When Li [Im-3m] ((111) in-plane biaxial strain of -2.25%) is calculated with PBEsol, the volume per atom is 19.6 Å³ per atom. Measurements on unstrained Li (Im-3m) find a volume of 21.61 Å³/atom (293 K, diffraction).